DFT results

NaAgCdS₂ (sodium silver cadmium sulfide) [#156]; CAM-B3LYP; calculated E_gap 3.66 eV
MoWPt₄Pd₄ intermetallic [#11], 2 + 2 superlattice; r²SCAN; DOS near EF (about ±0.4 eV) 0.735 states/eV per atom
TaCoNiSi₃ (tantalum cobalt nickel silicide) [#160]; WC; DOS near EF (about ±0.4 eV) 0.264 states/eV per atom
MgCaSbI, two-dimensional structure, two layers, parallel, I over Sb; rVV10; conduction band minimum below the vacuum level 3.75 eV
Ti₄Ir intermetallic [#87]; r²SCAN; atomic volume 16.0 Å³/atom
germanium-III; GFN1-xTB (tight binding); atomic volume 22.4 Å³/atom [observed: volume = 20.45 Å³/atom (diffraction)]
ordered SrGe₀.₂₅Si₀.₇₅ [#25]; HSE06; atomic volume 27.9 Å³/atom
BaMg₂Co intermetallic [#63]; PBEsol; heat of formation 0.16 eV per atom